Calculated properties

Ga2TeS (Ima2), +1.5% biaxial strain in the (001) plane
functional: DFT (PBE)
lattice constant a: 6.438 Å
lattice constant b: 7.710 Å
lattice constant c: 8.536 Å
density: 4.689 g/cm³
mean distance to the nearest neighbour: 2.636 Å
strain normal to the (001) plane: -2.823 %

rhombohedral AgInLi4Sn2 (R-3m)
functional: DFT (PBE)
lattice constant a: 4.723 Å
lattice constant c: 23.17 Å
density: 5.431 g/cm³
mean distance to the nearest neighbour: 2.833 Å

hexagonal Cu5EuSn (P6_3/mmc)
functional: PBE+U
lattice constant a: 5.136 Å
lattice constant c: 20.35 Å

trigonal S2Se2VZr (P-3m1), -1.5% biaxial strain in the (0001) plane
functional: PBE+D3(BJ)
lattice constant a: 3.438 Å
lattice constant c: 11.46 Å
density: 5.156 g/cm³
mean distance to the nearest neighbour: 2.520 Å
shortest distance from V to its first shell of neighbours: 2.397 Å
longest distance from V to its first shell of neighbours: 2.397 Å

orthorhombic Ho2Mn4Si5 (Ibam)
functional: DFT (PBE)
lattice constant a: 7.663 Å
lattice constant b: 16.25 Å
lattice constant c: 5.153 Å

orthorhombic MoNbSe8W2 (Pmm2)
functional: rev-vdW-DF2
lattice constant a: 3.342 Å
lattice constant b: 12.96 Å
lattice constant c: 5.788 Å
density: 7.872 g/cm³
mean distance to the nearest neighbour: 2.549 Å

NiSi2 (Fm-3m)
functional: DFT (PBEsol)
lattice constant a: 5.390 Å
density: 4.871 g/cm³
mean distance to the nearest neighbour: 2.334 Å
experiment: a = 5.406 Å (cubic), density 4.93 g/cm³

orthorhombic IrPtSi2 (Pmn2_1), -0.5% uniaxial strain along [100]
functional: r2SCAN meta-GGA
lattice constant a: 3.528 Å
lattice constant b: 5.450 Å
lattice constant c: 6.059 Å
density: 12.64 g/cm³
mean distance to the nearest neighbour: 2.398 Å
shortest distance from Pt to its first shell of neighbours: 2.399 Å

Cu6Sn5 (C2/c)
functional: DFT (PBEsol)
lattice constant a: 10.89 Å
lattice constant b: 7.261 Å
lattice constant c: 9.791 Å
density: 8.461 g/cm³
mean distance to the nearest neighbour: 2.580 Å
β of the conventional cell: 98.86 °
experiment: a = 11.022, b = 7.282, c = 9.827 Å (on the paper's own axes); Cu6Sn5 (NiAs type, P63/mmc): density 8.28 g/cm³

tetragonal Ba3In2O6 (I4/mmm), -2.4% uniaxial strain along [001]
functional: DFT (PBEsol)
lattice constant a: 4.209 Å
lattice constant c: 21.01 Å
density: 6.583 g/cm³
mean distance to the nearest neighbour: 2.228 Å
shortest distance from In to its first shell of neighbours: 2.055 Å
longest distance from In to its first shell of neighbours: 2.136 Å
experiment: unstrained Ba3In2O6 (I4/mmm): a = 4.192, c = 21.689 Å (diffraction)

orthorhombic GeNi2Si (Pmc2_1), -1% uniaxial strain along [010]
functional: DFT (PBEsol)
lattice constant a: 3.412 Å
lattice constant b: 5.584 Å
lattice constant c: 5.221 Å
density: 7.282 g/cm³
mean distance to the nearest neighbour: 2.291 Å
shortest distance from Si to its first shell of neighbours: 2.267 Å

hexagonal diplatinum silicide (P6_3/mmc), at 12 GPa
functional: DFT (PBEsol)
lattice constant a: 4.093 Å
density: 16.77 g/cm³
mean distance to the nearest neighbour: 2.495 Å
shortest distance from Pt to its first shell of neighbours: 2.363 Å
change in volume: -5.471 %
experiment: Pt2Si (I4/mmm) at ambient pressure: density 16.268 g/cm³ (X-ray)

hexagonal In2Mg2O5 (P6_3/mmc)
functional: DFT (PBE)
lattice constant a: 3.479 Å
lattice constant c: 22.88 Å
density: 4.962 g/cm³
mean distance to the nearest neighbour: 2.040 Å

cubic boron monoarsenide
functional: DFT (PBEsol)
lattice constant a: 4.778 Å
density: 5.222 g/cm³
mean distance to the nearest neighbour: 2.069 Å
shortest distance from B to its first shell of neighbours: 2.069 Å
longest distance from B to its first shell of neighbours: 2.069 Å
experiment: a = 4.777 Å (zinc blende, single crystal, 300 K, single-crystal XRD), density 5.22 g/cm³

Sc2OsCo2Ga10 (P4/mbm)
functional: DFT (PBE)
lattice constant a: 8.614 Å
lattice constant c: 6.337 Å

trigonal AgGaOS (P3m1), at 5 GPa
functional: DFT (PBEsol)
lattice constant a: 3.260 Å
lattice constant c: 6.696 Å
density: 6.080 g/cm³
mean distance to the nearest neighbour: 2.108 Å
shortest distance from Ag to its first shell of neighbours: 2.278 Å
longest distance from Ag to its first shell of neighbours: 2.480 Å

trigonal Ag2InNi (P3m1)
functional: DFT (PBEsol)
lattice constant a: 2.966 Å
lattice constant c: 8.628 Å
density: 9.830 g/cm³
mean distance to the nearest neighbour: 2.673 Å
shortest distance from Ag to its first shell of neighbours: 2.638 Å
longest distance from Ag to its first shell of neighbours: 2.966 Å

tetragonal aluminum orthotantalate (P-4m2), at 6 GPa
functional: DFT (PBEsol)
lattice constant a: 3.363 Å
lattice constant c: 5.033 Å
density: 7.930 g/cm³
mean distance to the nearest neighbour: 1.903 Å
shortest distance from O to its first shell of neighbours: 1.900 Å
longest distance from O to its first shell of neighbours: 1.906 Å
experiment: AlTaO4 (alumotantite, Pbcn) at ambient pressure: density 7.47 g/cm³

marcasite FeS2 (Pnnm)
functional: DFT (PBEsol)
lattice constant a: 4.367 Å
lattice constant b: 5.333 Å
lattice constant c: 3.344 Å
density: 5.115 g/cm³
mean distance to the nearest neighbour: 2.192 Å
experiment: a = 4.447, b = 5.429, c = 3.385 Å (marcasite, single crystal, 160 K, Pnnm setting, single-crystal X-ray diffraction, on the paper's own axes), density 4.9 g/cm³ (marcasite, specific gravity)

trigonal Al2Ge2La (P-3m1), +0.75% biaxial strain in the (0001) plane
functional: DFT (PBEsol)
lattice constant a: 4.306 Å
lattice constant c: 6.903 Å
density: 5.066 g/cm³
mean distance to the nearest neighbour: 2.671 Å
shortest distance from Al to its first shell of neighbours: 2.563 Å
longest distance from Al to its first shell of neighbours: 2.565 Å
experiment: unstrained Al2Ge2La (P-3m1): a = 4.297, c = 7.013 Å (diffraction)

tetragonal Lu12Ni2Sn3 (I4/mmm)
functional: DFT (PBE)
lattice constant a: 9.403 Å
lattice constant c: 9.825 Å

hexagonal AlGaO6Sc2 (P-6m2), -2.4% biaxial strain in the (0001) plane
functional: DFT (PBEsol)
lattice constant a: 3.176 Å
lattice constant c: 11.88 Å
density: 4.523 g/cm³
mean distance to the nearest neighbour: 1.929 Å
shortest distance from O to its first shell of neighbours: 1.834 Å
longest distance from O to its first shell of neighbours: 2.105 Å

hexagonal Fe4Sb2Zr3 (P-62m), at 1.5 GPa
functional: DFT (PBEsol)
lattice constant a: 6.540 Å
lattice constant c: 3.927 Å
density: 8.455 g/cm³
mean distance to the nearest neighbour: 2.476 Å
shortest distance from Zr to its first shell of neighbours: 2.440 Å
longest distance from Zr to its first shell of neighbours: 2.440 Å

tetragonal Fe8Hf9Ni3 (I4/m)
functional: DFT (PBE)
lattice constant a: 9.749 Å
lattice constant c: 6.340 Å

monoclinic GeNiRuSi (Pm), -3% biaxial strain in the (001) plane
functional: DFT (PBE)
lattice constant a: 5.507 Å
lattice constant b: 3.016 Å
lattice constant c: 6.373 Å
density: 8.174 g/cm³
mean distance to the nearest neighbour: 2.358 Å
shortest distance from Si to its first shell of neighbours: 2.320 Å

trigonal HgMgTe3Zn (P3m1)
functional: DFT (PBE)
lattice constant a: 4.556 Å
lattice constant c: 11.20 Å
density: 5.551 g/cm³
mean distance to the nearest neighbour: 2.765 Å
shortest distance from Mg to its first shell of neighbours: 2.799 Å
longest distance from Mg to its first shell of neighbours: 2.815 Å

orthorhombic C3PbSi2 (Imm2)
functional: DFT (PBE)
lattice constant a: 3.278 Å
lattice constant b: 9.913 Å
lattice constant c: 4.707 Å
density: 6.503 g/cm³
mean distance to the nearest neighbour: 1.950 Å
shortest distance from C to its first shell of neighbours: 1.883 Å

tetragonal O2PbSeZr (P4/mmm), at 5 GPa
functional: DFT (PBEsol)
lattice constant a: 4.101 Å
lattice constant c: 5.295 Å
density: 7.634 g/cm³
mean distance to the nearest neighbour: 2.340 Å
shortest distance from Se to its first shell of neighbours: 2.648 Å
longest distance from Se to its first shell of neighbours: 2.900 Å

tetragonal La2O6ScTi (P4/mmm), at 8 GPa
functional: DFT (PBE)
lattice constant a: 3.961 Å
lattice constant c: 7.916 Å
density: 6.240 g/cm³
mean distance to the nearest neighbour: 2.127 Å
shortest distance from O to its first shell of neighbours: 1.926 Å
longest distance from O to its first shell of neighbours: 2.032 Å

cubic manganese diselenide (Pa-3)
functional: DFT (PBEsol)
remark: not the ground state
lattice constant a: 5.795 Å
density: 7.267 g/cm³
mean distance to the nearest neighbour: 2.398 Å
shortest distance from Se to its first shell of neighbours: 2.398 Å
longest distance from Se to its first shell of neighbours: 2.566 Å

tetragonal Al2As2GaP (I-4m2)
functional: DFT (PBE)
lattice constant a: 4.008 Å
lattice constant c: 16.93 Å
density: 3.719 g/cm³
mean distance to the nearest neighbour: 2.440 Å
shortest distance from Ga to its first shell of neighbours: 2.476 Å
longest distance from Ga to its first shell of neighbours: 2.476 Å

rhombohedral Co3F12Rb2Zr (R-3m)
functional: PBE+U
lattice constant a: 7.459 Å
lattice constant c: 19.60 Å